Simulation summary

PBEsol gives Sc2Zn5In (Amm2) a density of states within about 0.2 eV of the Fermi level of 0.467 states/eV per atom.
PBEsol predicts that KGeP (R3m) has an elastic Debye temperature of 328.8 K.
evGW0@r2SCAN gives C6H10O6 (C2) (4 GPa) a calculated smallest direct gap of 8.129 eV.
rev-vdW-DF2 predicts that MoHf2Se3Te3 (P3m1) (on the lattice of MoW2Se3Te3) has a density of states within about 0.2 eV of the Fermi level of 0.389 states/eV per atom.
GW (G0W0@r2SCAN) gives C9H8ClNO3 (P-1) (3 GPa) a calculated smallest direct gap of 5.372 eV.
WC predicts that zirconium selenide (ZrSe) (P63/mmc) has a density of states within about 0.2 eV of the Fermi level of 0.362 states/eV per atom and a mean Fermi velocity of 3.781 10⁵ m/s.
rVV10 predicts that C16H11IO (P1) has a volume of 11 Å³ per atom.
r2SCAN+D3(BJ) predicts that SiH3Cl (Cmc21) has a mean electron mass of 0.73 electron masses.
r2SCAN+D3(BJ) predicts that C16H11N3 (P-1) has a volume of 10 Å³ per atom. In the lab, it shows a volume of 9.89 Å³/atom (293 K, diffraction).
SCAN gives cubic antiperovskite Ca3GeO a volume of 21 Å³ per atom. Experimentally, it has a volume of 21.14 Å³/atom (diffraction).
MACE-MPA-0 (machine-learned potential) predicts that CeNiMg3Al (Cmcm) has a shear modulus (Hill average) of 21.84 GPa, a Young's modulus (Hill average) of 56.49 GPa, a Poisson's ratio (Hill average) of 0.293, a longitudinal speed of sound in a polycrystal of 4.382 km/s, a transverse speed of sound in a polycrystal of 2.370 km/s and an elastic Debye temperature of 284.2 K.
PET-OMat-S (machine-learned potential) gives Ga4Al4AsPSb6 (Cm) (6 GPa) a volume of 26 Å³ per atom.
TPSS gives tin lead silicide (Sn6Pb5Si5) (P3m1) a density of states within about 0.4 eV of the Fermi level of 0.253 states/eV per atom.
MACE-MPA-0 (machine-learned potential) gives MgHgSn2O6 (R3) a lowest optical phonon at the zone centre (negative if imaginary) of 72.62 cm⁻¹.
r2SCAN+SOC gives ZrRu6Si5 (Cmmm) (remark: doubtful: it includes the strain energy of another functional's geometry) an energy of formation of -0.7 eV per atom.
GFN1-xTB (tight binding) gives ZrIr7 (Fm-3m) a bulk modulus of 174 GPa.
TASK predicts that R-Nb2O5 (C2/m) (under biaxial strain of +2% in the (010) plane, other dimensions fixed) has a calculated band gap of 3.5 eV. Experimentally, unstrained Nb2O5 (phase not stated) has a band gap of 3.4 eV (approximate).
LDA predicts that Ni7Ge (P-6m2) (+3.6% biaxial strain in the (0001) plane) has a net moment of 0.3 μB per atom.
LDA predicts that O1-NiO2 (P-3m1) (+2.25% shear strain between [11-20] and [1-100]) (remark: doubtful) has a mean electron mass of 0.64 electron masses.
PBEsol predicts that intermetallic CrRu4 (I4/m) has an energy of formation of 0.1 eV per atom.
HSE06 predicts that hexagonal-diamond Ge ((11-20)-plane biaxial strain: +1.5%) has a volume of 23 Å³ per atom. Experimentally, unstrained Ge (Fd-3m) has a volume of 22.64 Å³/atom (298 K, diffraction).
PBEsol predicts that Y4PSe2S (P2/m) has an energy of formation of -1.9 eV per atom.
PET-OMAD-S (machine-learned potential) gives CaLaAuCd (F-43m) a shear modulus (Hill average) of 22.00 GPa, a Young's modulus (Hill average) of 58.30 GPa, an elastic constant C11 of 77.36 GPa, an elastic constant C12 of 44.56 GPa, an elastic constant C44 of 26.78 GPa and a Poisson's ratio (Hill average) of 0.325.
r²SCAN gives intermetallic TiW2Mn (P4/nmm) ((001)-plane biaxial strain: +2.4%) a strain normal to the (001) plane of -1.764 %.